PBEsol run on Mg2CdZnSe4 (space group C2/m) (remark: doubtful) finished: electron effective mass = 0.23 electron masses
LDA run on Ag2Cu3AuSn2 (space group Pm), -1% biaxial strain in the (001) plane finished: longest distance from Cu to its first shell of neighbours = 3.029 Å, strain normal to the (001) plane = 1.530 %
MACE-MPA-0 (machine-learned potential) run on NiZnO2 (space group P-4m2) (remark: not the ground state; doubtful: it relaxed to a cell whose proportions differ from the given one's by over 8%) finished: volume = 12 Å³ per atom
r2SCAN run on ZrTi₂N₃ (space group C2/c, #15) finished: density of states within about 0.4 eV of the Fermi level = 0.427 states/eV per atom, energy relative to the Immm order = 0.710 meV/atom
EAM (force field) run on Ti3Cu (space group Pm-3n) finished: longitudinal speed of sound in a polycrystal = 5.011 km/s, transverse speed of sound in a polycrystal = 2.249 km/s, elastic Debye temperature = 296.9 K
LAK run on Ba₃Ti₂SnO₉ (space group Cmmm, #65) (remark: doubtful) finished: hole mass (harmonic mean over directions) = 1.286 m_e
PBE run on Ni4SeTe3 (space group P-3m1), P-3m1 order with 50% unlike pairs finished: density = 8.152 g/cm³, mean distance to the nearest neighbour = 2.604 Å, lattice constant a = 3.952 Å, lattice constant c = 20.97 Å
PBEsol run on Ba₃LaTa₃O₁₂ (space group R3m, #160) finished: density = 8.154 g/cm³, mean distance to the nearest neighbour = 2.089 Å, lattice constant a = 5.733 Å, lattice constant c = 27.59 Å, mean distance from the Ba site to its 12 nearest neighbours = 2.850 Å
GFN1-xTB (tight binding) run on Nb2W2Se7Te (space group Cm), -3% biaxial strain in the (100) plane finished: volume = 17 Å³ per atom
GFN1-xTB (tight binding) run on WSSe, sheet, +2.4% biaxial strain in its plane finished: energy relative to the unstrained cell = 13.69 meV/atom, mean in-plane stress, positive in tension = 2.862 N/m
PBE0@PBE run on GeSi4C5 (space group P3m1) finished: computed smallest direct gap = 4.548 eV
MACE-MPA-0+D3(BJ) (machine-learned potential) run on ordered LaCl₁.₅I₁.₅ (space group Amm2, #38), -1.5% strain applied along the [100] axis finished: volume = 32 Å³ per atom
PBE run on Sc₂InN₃ (space group P3̄m1, #164), -2.4% biaxial strain parallel to (0001) finished: energy relative to the unstrained cell = 20.65 meV/atom, mean in-plane stress, positive in tension = -11.56 GPa
PBEsol run on tin(IV) oxide (SnO₂) (space group P4₂/nmc, #137) finished: electron effective mass = 0.15 electron masses; vs observed: SnO2 (P42/mnm): electron mass 0.3 m_e (density-of-states)
HSE06@PBE run on KYSi₂O₆ (space group P4/mmm, #123), external pressure of 4 GPa finished: computed smallest direct gap = 6.540 eV
PBEsol run on cubic rubidium silicofluoride, +0.5% strain applied along the [001] axis finished: volume = 17 Å³ per atom
PBE+U run on Na₃VS₂O₉ (space group P2₁/m, #11) finished: largest spin moment on one atom = 1.910 μB
PBEsol run on NbWS₄, ultrathin sheet, in-plane strain: +1%, biaxial finished: mean distance to the nearest neighbour = 2.417 Å, height between the outermost atoms = 3.108 Å, shortest distance from Nb to its first shell of neighbours = 2.444 Å, longest distance from Nb to its first shell of neighbours = 2.471 Å
PBEsol run on indium(II) sulfide (InS), ultrathin sheet finished: mean distance to the nearest neighbour = 2.515 Å, height between the outermost atoms = 5.154 Å, lattice constant a = 3.838 Å, mean distance from the S site to its 3 nearest neighbours = 2.515 Å
PBE run on alpha-aluminum(III) oxide (space group R3̄c, #167) finished: volume = 9 Å³ per atom; vs observed: volume 8.47 Å³/atom (diffraction)
PBE+U run on Li₃AgV₂F₁₂ (space group P1, #1) finished: lattice constant a = 5.152 Å, lattice constant b = 5.171 Å, lattice constant c = 9.708 Å
rSCAN run on Ga2Al2N3Sb (space group Pm) finished: computed band gap = 0.0 eV
PBEsol run on NaTiNBr (space group R3m, #160), +3% biaxial strain parallel to (0001) finished: strain normal to the (0001) plane = -1.266 %
PBE run on LaLuF₆ (space group P2/m, #10), in the unit cell of YLuF₆ (remark: doubtful; without LO-TO splitting) finished: highest zone-center phonon = 561 cm⁻¹
GFN1-xTB (tight binding) run on Ga3AlAs4 (space group I-42m), +1% uniaxial strain along [100] finished: lowest optical phonon at the zone centre (negative if imaginary) = 59.12 cm⁻¹
PBEsol run on W₃GeSi₅ (space group Fmm2, #42), +3% biaxial strain parallel to (001) finished: lattice constant a = 4.692 Å, lattice constant b = 14.08 Å, lattice constant c = 7.797 Å, density = 9.863 g/cm³, mean distance to the nearest neighbour = 2.580 Å, shortest distance from Ge to its first shell of neighbours = 2.579 Å
GW (G0W0 from PBE) run on ordered In₀.₅Al₀.₅N (space group P3m1, #156), -1.5% strain applied along the [0001] axis finished: computed smallest direct gap = 1.864 eV; vs observed: In0.5Al0.5N (alloy, wurtzite, P63mc): optical gap 2.56 eV (film, sputtered on sapphire, degenerate n-type 10^20-10^21 cm-3, Burstein-Moss shifted)
r2SCAN+D4 run on zinc-blende gallium mononitride finished: bulk modulus = 204 GPa; vs observed: GaN (P63mc): bulk modulus 210 GPa (isotropic average of measured elastic constants)
PBE run on PbVCO (space group P3m1, #156) finished: volume = 17 Å³ per atom
PBEsol run on lanarkite (Pb₂SO₅) finished: volume = 15 Å³ per atom; vs observed: volume 15.39 Å³/atom (diffraction)
PBE run on ZrMoSe₅ (space group I4mm, #107) finished: volume = 42 Å³ per atom
rVV10 run on alpha-stannous sulfide (space group Pnma, #62), +2.4% biaxial strain parallel to (100) finished: energy relative to the unstrained cell = 6.634 meV/atom, mean in-plane stress, positive in tension = 1.611 GPa